compound; space group; system; measured; functional; remark; result
BeGeCTe; I212121; -; -; DFT (PBEsol); -; energy of formation 0.43 eV per atom
BaPI; Cc, monoclinic; ε_biax = +1.6% in the (010) plane; -; PET-OMat-S (machine-learned potential); -; lowest optical phonon at the zone centre (negative if imaginary) 26.20 cm⁻¹
Mn4SeTe3; P4mm, tetragonal; ε_biax = +0.5% in the (001) plane; -; r2SCAN+rVV10; -; theoretical band gap 0.87 eV
Sr3GdMn4O12; Pm, monoclinic; -; -; PBE+U; -; largest spin moment on one atom 6.860 μB
Co2NiSn2S2; C2/m, monoclinic; +2% [001] uniaxial strain, lateral dimensions fixed; -; DFT (PBE); -; "density of states within about 0.2 eV of the Fermi level 0.884 states/eV per atom; energy relative to the unstrained cell 2.976 meV/atom; uniaxial stress, positive in tension 2.786 GPa"
MoW3S2Se6; -; 2D sheet, strained +1% along both in-plane axes; -; DFT (PBE); -; hole mass (harmonic mean over directions) 0.474 m_e
Pb2ZrSnO6; P4mm; -2.25% biaxial strain in the (100) plane; -; DFT (PBEsol); -; "lattice constant c 8.107 Å; density 8.752 g/cm³; mean distance to the nearest neighbour 2.124 Å; shortest distance from Zr to its first shell of neighbours 1.984 Å; longest distance from Zr to its first shell of neighbours 2.119 Å; strain normal to the (100) plane 1.564 %"
Nb7Co6; R-3m, rhombohedral; [0001] axis strained uniaxially by +0.5%; -; DFT (PBE); -; density of states within about 0.4 eV of the Fermi level 1.066 states/eV per atom
TaNbO5; I4mm, tetragonal; external pressure of 8 GPa; -; DFT (PBEsol); -; "lattice constant a 5.207 Å; lattice constant c 9.223 Å; density 4.700 g/cm³; mean distance to the nearest neighbour 1.873 Å; shortest distance from O to its first shell of neighbours 1.845 Å; longest distance from O to its first shell of neighbours 1.902 Å"
Ta6Co7; R-3m, rhombohedral; shear strain of +6.75% between the [11-20] and [1-100] directions; -; MACE-MPA-0 (machine-learned potential); -; "energy relative to the unstrained cell 16.09 meV/atom; shear stress 5.619 GPa"
MnCr2S4; C2/m; +2.4% uniaxial strain along [010], other dimensions held; -; CHGNet 0.3.0 (machine-learned potential); -; "energy relative to the unstrained cell 2.723 meV/atom; uniaxial stress, positive in tension 2.337 GPa"
LuTaO4; P-4m2; at 6 GPa; LuTaO4 (P2/c) at ambient pressure: volume 11.92 Å³/atom (diffraction); PET-MAD-S 1.6 (machine-learned potential); -; volume 10.7 Å³ per atom
GaN; P6_3/mmc, hexagonal; -; -; DFT-LDA; -; lowest optical phonon at the zone centre (negative if imaginary) -25.70 cm⁻¹
monoclinic Fe3Se4; -; nonmagnetic calculation; Fe3Se4 (C2/m): band gap 0 eV (metallic, no gap); hybrid DFT (HSE06); -; theoretical band gap 0.00 eV
GeSb2S2Te2; Imm2, orthorhombic; -; -; DFT (r2SCAN); -; "lattice constant a 5.607 Å; lattice constant b 6.053 Å; lattice constant c 11.86 Å; density 5.242 g/cm³; mean distance to the nearest neighbour 2.583 Å"
MgCdZnS3; P3m1, trigonal; -; -; DFT (PBEsol); -; "lowest optical phonon at the zone centre (negative if imaginary) 49.50 cm⁻¹; mean electronic relative permittivity 5.460; long-wavelength refractive index (mean over directions) 2.337"
HfZr2MoO8; Pmm2; -; -; DFT (PBE); doubtful; mean electron mass 1.37 electron masses
GeSiO4; Cmmm, orthorhombic; ε_biax = -1% in the (100) plane; -; DFT (PBEsol); -; "lattice constant a 6.085 Å; lattice constant b 6.068 Å; lattice constant c 2.757 Å; density 5.373 g/cm³; mean distance to the nearest neighbour 1.802 Å; shortest distance from Si to its first shell of neighbours 1.783 Å"
Gd2CoTiO6; Fm-3m, cubic; -; -; DFT (PBEsol); -; "density of states at the Fermi level 1.039 states/eV per atom; spin polarisation near the Fermi level -61.44 %; largest spin moment on one atom 6.719 μB"
WMoC; P3m1; -3% uniaxial strain along [1-100]; -; PET-OMat-S (machine-learned potential); -; "energy relative to the unstrained cell 14.04 meV/atom; uniaxial stress, positive in tension -11.68 GPa"
MnNiZn2Te4; Pmm2, orthorhombic; ε_biax = +2% in the (001) plane; -; DFT (PBEsol); doubtful: the k-mesh, or the interpolation on it, may be too coarse; net moment 0.41 μB per atom
h-ScN; P6_3/mmc, hexagonal; -3% [0001] uniaxial strain, lateral dimensions fixed; unstrained ScN (rock-salt, Fm-3m): smallest direct gap 2.1 eV; PBEsol0; -; theoretical smallest direct gap 2.873 eV
YInAlN3; P2_1, monoclinic; -; -; DFT (PBEsol); -; "lattice constant a 6.048 Å; lattice constant b 5.330 Å; lattice constant c 6.057 Å; density 5.340 g/cm³; mean distance to the nearest neighbour 1.997 Å; β of the conventional cell 119.7 °"
TiMo2PtS8; P3m1, trigonal; -; -; PBE+D3(BJ); doubtful; density of states within about 0.4 eV of the Fermi level 0.329 states/eV per atom
NbCo2; P6_3/mmc, hexagonal; -; NbCo2 (Fd-3m): formation enthalpy -13.7 kcal/mol (298 K); DFT (PBE); doubtful; energy of formation -0.15 eV per atom
Ti2RuFeO6; R3, rhombohedral; -; -; RPBE; -; theoretical band gap 0.63 eV
Au8SbAs3; Amm2, orthorhombic; -; -; PBE+D3; -; theoretical band gap 0.00 eV
HfWTi2O8; Pm, monoclinic; ε_biax = +1% in the (001) plane; -; DFT (PBEsol); -; "energy relative to the unstrained cell 1.770 meV/atom; mean in-plane stress, positive in tension 2.794 GPa"
ZrSn3S8; -; sheet, -2.4% biaxial strain in its plane; -; DFT-LDA; -; electron affinity 6.07 eV
CsLiTa2O6; Fm-3m, cubic; -; -; DFT (PBEsol); -; theoretical smallest direct gap 2.041 eV
Si3C2Ge; P3m1, trigonal; external pressure of 6 GPa; -; DFT (PBEsol); -; volume 12.4 Å³ per atom
CdSnO3; C2/m; -; -; DFT-LDA; doubtful; hole mass (harmonic mean over directions) 2.035 m_e